Calculated properties

Crystal; Symmetry; Method; Remark; V/N [Å³/atom]; observed
β-Ga2O3; C2/m; optB88-vdW; -; 10.8; volume 10.44 Å³/atom (273 K, diffraction)
Ba2GdInSe5; Cmc21; r2SCAN0; -; 30.5; volume 29.57 Å³/atom (153 K, diffraction)
Sn2ZnNa2S6; Fdd2; PBE0; -; 26.1; volume 25.28 Å³/atom (293 K, diffraction)
FeO (ferrous oxide); Fm-3m; r2SCAN+rVV10; -; 9.5; volume 10.12 Å³/atom (298 K, diffraction)
orthorhombic PdS2; Pbca; RPBE; it relaxed far from the starting structure; 30.8; volume 18.99 Å³/atom (diffraction)
schafarzikite (FeSb2O4); -; HSEsol; -; 15.3; volume 15.58 Å³/atom (diffraction)
CeSi (cerium monosilicide); Pnma; optB88-vdW; -; 23.6; volume 24.42 Å³/atom (diffraction)
hcp Mg; P63/mmc; optB86b-vdW; -; 22.7; volume 23.79 Å³/atom (diffraction)
L21 GaVNi2; -; revPBE+D3; -; 11.6; volume 12.23 Å³/atom (diffraction)
alpha-dibismuth trimolybdenum dodecaoxide; -; r2SCAN+rVV10; -; 13.8; volume 13.99 Å³/atom (diffraction)
beta-caesium sulphate; -; r2SCAN; -; 20.4; volume 20.13 Å³/atom (diffraction)
UO (uranium monoxide); Fm-3m; B3LYP; -; 15.9; volume 14.89 Å³/atom (diffraction)